Simulation summary

ordered PbS$_{0.5}$Te$_{0.5}$(11-20) surface in R3m, 6.4 Å thick layer
functional: DFT-PBEsol
EA: 3.66 eV

Cd5S4Se in I-4, (100) surface, 18.6 Å film
functional: DFT-r2SCAN
EA: 4.97 eV

AgCl$_5$K$_4$(1 1 0) surface in I4, 13.5 Å thick layer
functional: DFT-HSE06
EA: 1.09 eV

NiAs-type BaO(11-20) surface in P6$_3$/mmc, 15.0 Å thick layer
functional: SCAN+rVV10
EA: 0.76 eV
measured: BaO (Fm-3m): electron affinity 0.57 eV (powder, quoted from Tsou and Hensley)